DFT results

At the DFT-PBEsol level, silicon(IV) selenide in C2 shows a calculated minimum direct band gap of 1.586 eV. According to AM05, antiperovskite Ca3PbO (+2% uniaxial strain along [110]) (remark: without LO-TO splitting) has a maximum zone-center phonon frequency (no LO-TO splitting) of 290 1/cm. According to EAM (force field), Ag4Cu3Al in Pmm2 (+3% biaxial strain in the (100) plane, other dimensions held) has an E(ε) − E(0) of 21.07 meV atom⁻¹ and an avg. in-plane stress (+ = tension) of 6.875 GPa. At the DFT-PBEsol level, Sr2Cu3O4Br2 in I4/mmm (+1% uniaxial strain along [001]) shows a spin polarization P close to the Fermi level of 10.08 %, a maximum site-projected spin moment of 0.453 μ_B, an E(ε) − E(0) of 0.120 meV atom⁻¹ and an axial stress under uniaxial loading (tensile positive) of 0.387 GPa. At the WC level, L10 FePt in P4/mmm shows a density of electronic states g(E) within roughly 0.2 eV on either side of the Fermi level of 0.633 states/eV per atom, a Fermi-surface average of v_F of 5.277 10⁵ m/s, a spin polarization P close to the Fermi level of -37.00 % and a maximum site-projected spin moment of 2.914 μ_B. As measured, it has an ordered moment of 2.8 μB (for Fe, by neutron diffraction, on a bulk sample). At the HSE06@PBE level, ordered Zr0.5Hf0.5O2 in P-4m2 (+2% biaxial strain in the (001) plane, other dimensions held) shows a calculated minimum direct band gap of 6.053 eV. At the DFT-r2SCAN level, ordered Ge0.5Si0.5S2 in I-4 shows a harmonic average of the effective mass of holes over crystal directions of 1.216 m0. At the DFT-PBEsol level, La3Ag in P6_3/mmc shows a mean atomic volume of 28.8 Å³ per atom. According to MACE-MPA-0+D3(BJ) (machine-learned potential), ordered AlP0.5As0.5 in Cm (+1% uniaxial strain along [100]) has an E(ε) − E(0) of 0.893 meV atom⁻¹ and an axial stress under uniaxial loading (tensile positive) of 1.341 GPa. At the DFT-PBEsol level, an isolated sheet of molybdenum(IV) selenide (on the lattice of MoS2) shows a conduction band minimum below the vacuum level of 3.82 eV. According to DFT (LDA), Co5Pd2 in C2/m (remark: doubtful: it includes the strain energy of another functional's geometry) has a formation energy of 0.08 eV/atom. According to DFT-PBE, SiSn in F-43m (+2% uniaxial strain along [111]) has a softest optical mode frequency at q = 0 (negative if unstable) of 324.4 1/cm. According to HSE06@PBE, zirconium(IV) bromide in P2/c has a calculated minimum direct band gap of 4.215 eV. At the DFT-PBEsol level, ordered AlAs0.75Sb0.25 in Pmm2 shows a mean atomic volume of 24.4 Å³ per atom. According to DFT (LDA), ordered CrW0.5Mo0.5N2 in P3m1 (+1.6% biaxial strain in the (0001) plane) has a density of electronic states g(E) within roughly 0.4 eV on either side of the Fermi level of 0.571 states/eV per atom, an E(ε) − E(0) of 10.90 meV atom⁻¹ and an avg. in-plane stress (+ = tension) of 11.97 GPa. At the DFT-PBE level, an isolated sheet of ordered W0.5Mo0.5O3 (+2.4% uniaxial strain along a shortest lattice vector, other dimensions held) (remark: doubtful) shows a conduction band minimum below the vacuum level of 6.95 eV. At the DFT (LDA) level, GeScGaTe4 in R3m shows a density of electronic states g(E) within roughly 0.2 eV on either side of the Fermi level of 0.398 states/eV per atom. At the rigid-ion Morse (force field) level, Li4MgZnSiGeO8 in Pm (at 3 GPa) shows a mean atomic volume of 10.3 Å³ per atom. At the DFT-PBEsol level, ordered PbS0.5Se0.5 in P2/m shows a mean atomic volume of 27.0 Å³ per atom. According to PBE0@PBE, BiSbSeTe2 in R3m has a calculated minimum direct band gap of 0.239 eV. At the DFT-PBE level, wurtzite gallium mononitride in P6_3mc shows a G_H of 104.5 GPa, an E_VRH of 260.2 GPa, a second-order elastic constant C11 of 323.3 GPa, a second-order elastic constant C12 of 111.4 GPa and a second-order elastic constant C13 of 77.97 GPa. Measurements on it find a shear modulus of 123 GPa (isotropic average of measured elastic constants), a Young's modulus of 323 GPa (single crystal, 298 K), a C11 of 390 GPa (wurtzite), a C12 of 141 GPa (wurtzite, 300 K) and a C13 of 106 GPa (single crystal, 300 K). At the PET-OMat-S (machine-learned potential) level, PbSiS3 in R3c (-2% uniaxial strain along [0001]) shows an E(ε) − E(0) of 0.731 meV atom⁻¹ and an axial stress under uniaxial loading (tensile positive) of -0.353 GPa. At the DFT-PBEsol level, Sc2GaN3 in P-3m1 shows a G_H of 119.2 GPa, an E_VRH of 302.3 GPa, a second-order elastic constant C11 of 424.2 GPa, a second-order elastic constant C12 of 132.1 GPa and a second-order elastic constant C13 of 102.2 GPa. According to DFT-PBEsol, NbWMoSi6 in Fmm2 (+2.4% biaxial strain in the (001) plane) has a mean atomic volume of 14.2 Å³ per atom. According to rev-vdW-DF2, B6N5Sb in R32 has a harmonic average of the effective mass of holes over crystal directions of 0.353 m0. At the r²SCAN+D3(BJ) level, BiIr2NbS8 in Pmn21 (+1% biaxial strain in the (001) plane) shows a mean atomic volume of 20.8 Å³ per atom. At the DFT-PBE level, TiVC2 in P4/mmm shows a volumetric mass density of 5.342 g/cm³, an average nearest-neighbor distance ⟨d_NN⟩ of 2.113 Å, an a of 3.006 Å, a c of 4.226 Å and a ⟨d⟩ from the V site to its 6 NNs of 2.121 Å. According to DFT-PBE, Ag3CuAl8 in C222 (+0.8% biaxial strain in the (001) plane) has an avg. in-plane stress (+ = tension) of 1.042 GPa. At the DFT-PBE level, PtFeCo3Ni3 in P4mm (-1.5% biaxial strain in the (001) plane) shows a magnetic moment per atom of 1.24 Bohr magnetons per atom. According to DFT-PBEsol, Mn3RhN in Pm-3m (+3.6% biaxial strain in the (001) plane, other dimensions held) (remark: doubtful) has an average nearest-neighbor distance ⟨d_NN⟩ of 2.043 Å, a shortest bond length from Mn to its first coordination sphere of 1.853 Å and a maximum first-shell bond length around manganese of 1.920 Å. At the DFT-PBEsol level, Ba2ScNbO6 in Pmm2 (-1.2% biaxial strain in the (010) plane) (remark: doubtful) shows a harmonic average of the effective mass of holes over crystal directions of 1.561 m0. At the rVV10 level, 1T-tantalum(IV) selenide shows a density of electronic states g(E) within roughly 0.2 eV on either side of the Fermi level of 0.557 states/eV per atom, a G_H of 27.30 GPa, an E_VRH of 67.60 GPa, a second-order elastic constant C11 of 127.5 GPa, a second-order elastic constant C12 of 24.17 GPa and a second-order elastic constant C13 of 16.72 GPa.